Calculated properties

## Mg$_{6}$Se$_{5}$S in P$\bar{6}$2m
PBEsol results
formation energy: -1.28 eV per atom

## CsCl-type RuSc
LDA results
Poisson's ratio (Hill average): 0.340
longitudinal speed of sound in a polycrystal: 5.647 km/s
transverse speed of sound in a polycrystal: 2.781 km/s
elastic Debye temperature: 373.2 K

## Ba$_{3}$SiSe$_{2}$S$_{2}$O in Cm
r2SCAN+D3(BJ)-ATM results
mean electronic relative permittivity: 4.483
long-wavelength refractive index (mean over directions): 2.117

## Sc6Zn2HgAl3 in Cmmm
LDA results
remark: doubtful: it includes the strain energy of another functional's geometry
energy of mixing from Sc2ZnAl and Sc2HgAl in the P4/mmm structure: 5.282 meV/atom

## Zn$_{4}$Be$_{2}$S$_{2}$TeSe$_{3}$ in C2
PBEsol results
remark: without LO-TO splitting
highest zone-center phonon frequency: 512 cm⁻¹

## LaSr$_{2}$NaSe$_{4}$ in P2/m
PBEsol+D3 results
hole mass (harmonic mean over directions): 0.625 m_e

## In$_{2}$Y$_{4}$O$_{9}$ in Cm
r²SCAN results
static dielectric constant: 20.2

## BiPbCu in F$\bar{4}$3m, under 3 GPa
LDA results
lowest optical phonon at the zone centre (negative if imaginary): 80.34 cm⁻¹

## Bi$_{3}$GaAl$_{2}$Rb$_{3}$H$_{3}$ in R3, under uniaxial strain of +3% in the [1$\bar{1}$00] direction
r²SCAN results
remark: without LO-TO splitting
highest zone-center phonon frequency: 1615 cm⁻¹

## V$_{2}$TiZrSi$_{2}$ in P4mm, using the ZrTiTa$_{2}$Si$_{2}$ cell parameters
HSE06 results
lowest optical phonon at the zone centre (negative if imaginary): 128.1 cm⁻¹

## Al$_{2}$Zn$_{4}$Ba$_{2}$SiGe in Amm2
PBEsol results
longitudinal speed of sound in a polycrystal: 4.516 km/s
transverse speed of sound in a polycrystal: 2.668 km/s
elastic Debye temperature: 319.1 K

## Pt in Fm-3m, +2.25% biaxial strain in the (111) plane, other dimensions held
PBEsol results
mean Fermi velocity: 4.068 10⁵ m/s
Drude plasma energy (mean over directions): 8.537 eV
Drude plasma energy (in the basal plane): 8.405 eV
Drude plasma energy (along c): 8.796 eV
resistivity times mean free path, ρλ (mean over directions): 3.631 10⁻¹⁶ Ω m²
resistivity times mean free path, ρλ (in the basal plane): 3.798 10⁻¹⁶ Ω m²
experiment: unstrained Pt (Fm-3m): plasma energy 5.15 eV (Drude fit by eye to infrared optical constants), plasma energy 6.6 eV (300 K, infrared Drude fit)

## coloradoite (mercuric telluride), under biaxial strain of +2.4% in the (001) plane, other dimensions fixed
PET-MAD-S 1.6+D3(BJ) (machine-learned potential) results
lowest optical phonon at the zone centre (negative if imaginary): 91.44 cm⁻¹

## ZnCd$_{2}$HgTe$_{4}$ in I$\bar{4}$
r²SCAN results
formation energy: -0.47 eV per atom

## Lu5ScWO12 in P1
r²SCAN results
remark: doubtful
hole mass (harmonic mean over directions): 2.468 m_e

## SnMg$_{3}$Te$_{4}$ in I$\bar{4}$2m
r²SCAN results
formation energy: -0.76 eV per atom

## Li$_{2}$K$_{2}$SSe in P4mm
WC results
volume: 22.6 Å³ per atom

## InAu$_{2}$Ca in Fm$\bar{3}$m
rSCAN results
formation energy: -0.64 eV per atom

## HfVAl6 in P4/mmm
HSE06 results
lowest optical phonon at the zone centre (negative if imaginary): 137.3 cm⁻¹

## AlZnZr$_{2}$ in Cmmm
N12-SX results
computed band gap: 0.00 eV

## GaTlCs$_{2}$Se$_{6}$ in Cm
PET-OMat-S (machine-learned potential) results
lowest optical phonon at the zone centre (negative if imaginary): 23.17 cm⁻¹

## Pt$_{2}$SSe in P$\bar{4}$m2, uniaxial [110] strain of -3%, laterally clamped
SG4 results
lowest optical phonon at the zone centre (negative if imaginary): 95.96 cm⁻¹

## InCuNi$_{2}$ in P4/mmm
HSE06 results
density of states within about 0.2 eV of the Fermi level: 0.227 states/eV per atom
mean Fermi velocity: 6.842 10⁵ m/s

## Sn$_{4}$Ga$_{2}$Pd$_{2}$SrBa in Amm2
PBEsol results
remark: without LO-TO splitting
highest zone-center phonon frequency: 211 cm⁻¹

## Ir$_{2}$CoScB$_{2}$ in Cccm
HSE03 results
density of states within about 0.4 eV of the Fermi level: 0.275 states/eV per atom

## ScKS$_{2}$ in P$\bar{3}$m1
PET-OMat-S+D3(BJ) (machine-learned potential) results
elastic constant C44: 28.13 GPa
Poisson's ratio (Hill average): 0.251
longitudinal speed of sound in a polycrystal: 5.905 km/s
transverse speed of sound in a polycrystal: 3.405 km/s
elastic Debye temperature: 398.3 K

## ZnGaYLa in F$\bar{4}$3m
HSE06 results
elastic constant C44: 50.82 GPa
Poisson's ratio (Hill average): 0.232
longitudinal speed of sound in a polycrystal: 4.261 km/s
transverse speed of sound in a polycrystal: 2.518 km/s
elastic Debye temperature: 284.1 K

## CdZnPt$_{2}$Sr in I$\bar{4}$m2
PET-OMAD-S (machine-learned potential) results
lowest optical phonon at the zone centre (negative if imaginary): 64.98 cm⁻¹

## InAu$_{5}$ in C2/m
PBEsol results
remark: without LO-TO splitting
highest zone-center phonon frequency: 148 cm⁻¹

## Mo$_{3}$TaW$_{2}$ in P2/m
PBEsol results
resistivity at 300 K: 4.7 μΩ cm

## TaMg$_{2}$N$_{3}$ in Cmc2$_{1}$
r²SCAN results
computed smallest direct gap: 3.555 eV

## W$_{5}$Nb$_{3}$ in Pmm2
AM05 results
density of states within about 0.2 eV of the Fermi level: 0.783 states/eV per atom